Formula; Symmetry; Method; Remark; Result; experiment
2H-silver aluminate; -; GGA-PBEsol; without LO-TO splitting; highest-frequency Γ mode without LO–TO splitting 782 1/cm; AgAlO2 (3-layer polytype, R-3m): highest zone-centre phonon 711 cm⁻¹ (powder, Raman)
zinc blende gallium arsenide; F4̄3m; GGA-PBEsol; -; calculated Eg 0.42 eV; band gap 1.42 eV (sphalerite, 298 K)